Computed values

r²SCAN run on Fe6Ga in #166 finished: ε1 at 633 nm = -3.3, ε″(633 nm) = 18
r²SCAN run on BaCuRhSb2 in #129 finished: volume = 23.6 Å^3/atom
r2SCAN+rVV10 run on Nb4Se8Sr in #12 finished: Sr 4d projected DOS at the Fermi level (states/eV per Sr atom) = 0.015, Nb 4d projected DOS at the Fermi level (states/eV per Nb atom) = 0.16, Se 4p projected DOS at the Fermi level (states/eV per Se atom) = 0.025
r²SCAN run on Cu2F8Y in #97 finished: unscreened intraband plasma energy = 0.77 eV, minimum Drude plasma frequency over polarization directions = 0.67 eV, lowest plasmon energy = 0.86 eV, width Δ(ħω) of the transparency band above the plasmon = 1.57 eV, solar absorptance of an opaque sample = 91 %, visible light transmission (VLT) through a 10 nm film = 95 %
r²SCAN run on FeNb2Pd in #123 finished: volume = 15.4 Å^3/atom
r²SCAN run on Ag2BBaS4 in #121 finished: per-atom electron population of the occupied Ag(4d) states = 9.7, silver 4d band centre (filled states only, Fermi level at zero) = -3.80 eV, per-atom electron population of the occupied Ba(5p) states = 6.0, barium 5p band centre (filled states only, Fermi level at zero) = -12.23 eV, per-atom electron population of the occupied B(2p) states = 2.3, per-atom electron population of the occupied S(3p) states = 4.8
r2SCAN+U run on NpO6Pb2Zn in #14 finished: formation energy per atom = -2.02 eV per atom
r2SCAN+rVV10 run on CaCdCl5Rb in #15 finished: splitting of the top two valence bands = 0.00 eV
r²SCAN run on ZrFeNiSi2 in I-4m2 finished: fractional change in magnetic moment per fractional change in volume = 3.70, bulk modulus of elasticity = 166 GPa
r²SCAN run on InScZnZr in #47 finished: per-atom electron population of the occupied In(5s) states = 1.2, indium 5s band centre (filled states only, Fermi level at zero) = -6.15 eV, per-atom electron population of the occupied In(5p) states = 2.8, indium 5p band centre (filled states only, Fermi level at zero) = -2.45 eV
r2SCAN+rVV10 run on RuBr2Cl2 in Cmmm finished: magnetic moment = 0.00 Bohr magnetons per atom
r²SCAN run on GaHf2Mn2 in #127 finished: magnetic moment = 1.05 Bohr magnetons per atom
r²SCAN run on C2FeSc in #38 finished: formation energy per atom = -0.26 eV per atom
r2SCAN shifted to the HSE06 gap run on ZnSnF6 in R-3 finished: refractive index n (λ → ∞) = 1.47, optical permittivity ε_opt = 2.15, n at 589 nm = 1.48, Δn (long-wavelength limit) = 0.002, refractive-index anisotropy at 589 nm = 0.002, Abbe coefficient = 80
r2SCAN+rVV10 run on Pb(IO3)2 in Pbcn finished: minimum I–O interatomic distance = 1.82 Å, minimum Pb–O interatomic distance = 2.41 Å
r²SCAN run on Au4LaZn6 in #187 finished: average Bader charge of La = 1.70 e, average Bader charge of Au = -1.00 e, average Bader charge of Zn = 0.38 e
r²SCAN run on weberite-type Gd3NbO7 in #63 finished: Vzz at the Nb nucleus = -5.39 ×10²¹ V/m², quadrupole asymmetry parameter for niobium = 0.78, Nb NQCC (absolute value) = 41.7 MHz, highest pure quadrupole resonance frequency of niobium = 6.60 MHz
r2SCAN + SOC run on Cr5Mn6Al in Cmmm finished: net spin magnetization = 0.50 T
r2SCAN+rVV10 run on BiOSe2Y in #129 finished: stiffness coefficient c11 = 143 GPa, stiffness coefficient c12 = 57.0 GPa, stiffness coefficient c13 = 36.6 GPa, stiffness coefficient c33 = 80.7 GPa, stiffness coefficient c44 = 8.5 GPa, stiffness coefficient c66 = 77.4 GPa
r²SCAN run on SrMg3Pd2 in P6/mmm finished: formation energy per atom = -0.53 eV per atom
r2SCAN+rVV10 run on Cu2MoTe4 in I-42m finished: distance to the convex hull = 53 meV per atom, cohesive energy of the solid = 3.59 eV per atom, calculated density = 6.31 g cm⁻³, ΔEf with SOC = -0.113 eV per atom
r2SCAN+rVV10 run on Ag2NaS4Ta in #121 finished: minimum Ta–S interatomic distance = 2.28 Å, minimum Ag–S interatomic distance = 2.54 Å, minimum Na–S interatomic distance = 2.75 Å
r²SCAN run on LaNi2Cu4 in I4/mmm finished: per-atom electron population of the occupied Cu(3d) states = 9.7, copper 3d band centre (filled states only, Fermi level at zero) = -3.23 eV
r2SCAN+rVV10 run on BN in #187 finished: volume = 8.8 Å^3/atom [expt.: BN (F-43m): volume 5.91 Å³/atom (diffraction)]